W2TiMoSe8 (Pmm2) by r2SCAN+D3(BJ) => volume 20.8 Å3/atom
orthorhombic SrPtZn (No. 46), (001) biaxial strain, ε = +1.6% by RPBE => calculated electronic band gap 0.00 eV
rhombohedral Ni3S2 (No. 155) by MACE-MPA-0 (machine-learned potential) => lowest q = 0 optical phonon frequency ν_opt (minus sign if imaginary) 147.2 1/cm
rhombohedral NaBiS2 (No. 166) by GGA-PBEsol (remark: doubtful: it includes the strain energy of another functional's geometry) => energy difference ΔE with respect to the P4/mmm phase -88.90 meV per atom
EuPbSeTe (R3m), +0.75% biaxial strain in the (0001) plane by SevenNet-0 (machine-learned potential) => volume 33.1 Å3/atom
MoN (F-43m) by PBE+D3(BJ) => crystal density 7.428 g cm⁻³, mean nearest-neighbor separation 1.999 Å, cell length a 4.616 Å, closest interatomic contact involving molybdenum 1.999 Å; vs experiment: MoN (hexagonal): density 9.2 g/cm³ (298 K)
trigonal AlBNP (No. 156) by GW (G0W0 from PBEsol) => calculated min. direct gap 2.333 eV
monoclinic GaInO3 (No. 8) by DFT-LDA => CBM effective mass 0.17 m₀
CuPdNiZn (F-43m) by r2SCAN+rVV10 => ⟨vF⟩ 7.572 10⁵ m/s
monoclinic In2GaAl3P6 (No. 8) by DFT-LDA => volume 21.6 Å3/atom
hexagonal HfMoCN (No. 174), at p = 8 GPa by GGA-PBEsol => density of states N(E) averaged over approximately EF ± 0.4 eV 0.308 states/eV per atom
CdZn3S4 (Cm), at 12 GPa by PBE+D3(BJ) => calculated electronic band gap 2.09 eV; vs experiment: Cd0.25Zn0.75S (alloy, P63mc): band gap 3.2 eV (film, optical absorption)
monoclinic CoCu2Al (No. 10) by GGA-PBE => density of states N(E) averaged over approximately EF ± 0.2 eV 0.566 states/eV per atom, ⟨vF⟩ 3.794 10⁵ m/s
trigonal Cd3S2Se (No. 164), (10-10) biaxial strain, ε = +0.5% by PBEsol+SOC (remark: doubtful: it includes the strain energy of another functional's geometry) => total energy per atom referenced to zero strain 0.619 meV per atom
Sr2MnFeO5 (Fmmm) by PBE+U => cell length a 7.782 Å, lattice constant b 7.887 Å, unit-cell parameter c 16.46 Å
monoclinic NbWSi4 (No. 12) by GGA-PBE => volume 14.2 Å3/atom
trigonal TaTi3Se8 (No. 164), (0001) biaxial strain, ε = +2.4% by PBE+D3(BJ) => cell length a 3.556 Å, unit-cell parameter c 23.42 Å, crystal density 6.191 g cm⁻³, mean nearest-neighbor separation 2.571 Å, shortest bond length from Ta to its first coordination sphere 2.616 Å, largest Ta–ligand distance in the first coordination shell 2.616 Å
MgHgSeTe (P3m1) by PET-OMat-S (machine-learned potential) => Hill shear modulus 13.77 GPa, VRH-averaged elastic modulus E 36.79 GPa, elastic constant C11 60.15 GPa, elastic constant C12 33.01 GPa, elastic constant C13 22.64 GPa, elastic constant C33 60.21 GPa
CsAu3S2 (P-3m1) by r²SCAN => crystal density 7.265 g cm⁻³, mean nearest-neighbor separation 2.576 Å, cell length a 6.315 Å, unit-cell parameter c 5.214 Å, average nearest-neighbor distance at the 2-coordinate Au site 2.325 Å; vs experiment: a = 6.192, c = 5.08 Å (diffraction)
cubic Cu3Bi (No. 225) by PET-OMat-S (machine-learned potential) => lowest q = 0 optical phonon frequency ν_opt (minus sign if imaginary) 74.86 1/cm
trigonal Ga4Al2P3As3 (No. 156) by GGA-PBEsol => heat of formation -0.39 eV per atom
monoclinic Ir2CoAl3 (No. 12), +1.2% axial strain in the [010] direction by GGA-PBE => magnetic moment per atom 0.02 μB/atom
HgZnSiSe2S2 (P-4), +1.5% biaxial strain in the (110) plane by MACE-MPA-0 (machine-learned potential) => volume 25.1 Å3/atom
cristobalite-type BAsO4 (I-4) by GGA-PBEsol => cell length a 4.523 Å, unit-cell parameter c 6.809 Å, crystal density 3.570 g cm⁻³, mean nearest-neighbor separation 1.513 Å, shortest bond length from O to its first coordination sphere 1.473 Å, largest O–ligand distance in the first coordination shell 1.473 Å; vs experiment: a = 4.468, c = 6.81 Å (H0_7), density 3.64 g/cm³ (tetragonal, 298 K)